Computed values

We ran PBE+SOC on Sr3BaF4Cl4 (I4mm) (remark: doubtful: it includes the strain energy of another functional's geometry) and found that its energy of mixing from BaFCl and SrFCl in the P4/nmm structure is 10.02 meV/atom.
When Sn3Zr2HfN8 (C2/m) is calculated with PBEsol0 (remark: doubtful: it includes the strain energy of another functional's geometry), the energy of mixing from Hf3Sn3N8 and Zr3Sn3N8 in the R-3m structure is 0.599 meV/atom.
When a (010) slab of AuPtLa2 (Amm2) (5.9 Å film) is calculated with PET-OMat-S (machine-learned potential), the surface energy is 0.9 J/m2.
We ran PBE on a neutral Si vacancy (site 1 of 2) in La3Cs3Si2I4 (Cc) (24-atom cell) and found that its net spin moment of the cell is 2 μB and its largest spin moment on one atom is 0.209 μB.
We ran MACE-MPA-0+D3(BJ) (machine-learned potential) on a (111) slab of cuprite-type silver oxide (10.9 Å film) and found that its surface energy is 0.8 J/m2.
We ran PBEsol on a (010) slab of β-TaNO (7.5 Å film) and found that its ionization potential is 3.2 eV.
When a (11-20) slab of WC-type molybdenum phosphide (8.0 Å film) is calculated with PET-OMAD-S (machine-learned potential), the surface energy is 2.6 J/m2.
When VCsBr3 (P6_3/mmc) is calculated with SCAN (remark: not the ground state), the largest spin moment on one atom is 2.636 μB. In experiments on it, the ordered moment is 1.87 μB (CsNiCl3 type, for V, neutron diffraction).
We ran rSCAN on a (10-10) slab of wurtzite gallium arsenide (P6_3mc) (6.9 Å film) and found that its ionization potential is 5.3 eV. Experimentally, GaAs (F-43m) has an ionisation energy of 5.4 eV (clean surface prepared in UHV, approximate).
We ran PBEsol on the (11-20) surface of Zr2CN (R-3m) (6.5 Å film) and found that its work function is 3.3 eV.
When Mg at the Al position in AlGa3In2As6 (P3m1) (1 in 4) is calculated with r2SCAN, the lattice constant a is 4.098 Å, the lattice constant c is 20.44 Å, the mean distance from the doped site to its 4 nearest neighbours is 2.561 Å and the change in volume per atom is 0.473 %.
We ran HSE06 on PdRb2C2 (P-3m1) and found that its theoretical band gap is 2.4 eV. Experiment gives PdRb2C2 (P-3m1) an optical gap of 2.77 eV (at the absorption edge's inflection point, at an unstated temperature, by diffuse reflectance, on a powder).
When CuMnAl2 (P4/mmm) is calculated with LDA, the theoretical band gap is 0.0 eV.
When RuFe (C2/m) is calculated with r2SCAN (remark: doubtful: it includes the strain energy of another functional's geometry), the formation energy is 0.4 eV/atom.
We ran PET-MAD-S 1.6+D3(BJ) (machine-learned potential) on a neutral Rb-on-Cs antisite defect in RbCsH2 (R-3m) (28-atom cell, from the pure elements) and found that its formation energy is 0.0 eV.
We ran MACE-MPA-0 (machine-learned potential) on Pb3S2Se (I4/mmm) (remark: without LO-TO splitting) and found that its highest zone-center phonon is 187 cm-1.
When ZnHgCdTe3 (Imm2) is calculated with r2SCAN, the hole mass (harmonic mean over directions) is 0.134 m_e.
We ran PBE+D3(BJ) on Ga at the Sn position in SnTiS3Se (P3m1) (1 in 4) and found that its lattice constant a is 3.538 Å, its lattice constant c is 11.29 Å, its mean distance from the doped site to its 6 nearest neighbours is 2.469 Å and its change in volume per atom is -3.879 %.
We ran LDA on a (110) slab of CoPtGeSi (P4mm) (4.6 Å film) and found that its work function is 5.2 eV.
We ran rev-vdW-DF2 on H4SnN2F2 (C2/m) and found that its formation energy is -1.0 eV/atom.
When the (010) surface of CdHg2Zn3Se6 (Cm) (12.7 Å film) is calculated with PBE, the electron affinity is 4.7 eV.
We ran SCAN on the (0001) surface of β-Ge3N4 (P63/m) (7.7 Å film) and found that its ionization potential is 6.2 eV.
We ran PET-MAD-S 1.6 (machine-learned potential) on InTl (R-3m) and found that its formation energy is 0.0 eV/atom.
When SnGe3Se8 (P-4) is calculated with PBEsol, the lattice constant a is 5.817 Å and the lattice constant c is 9.843 Å.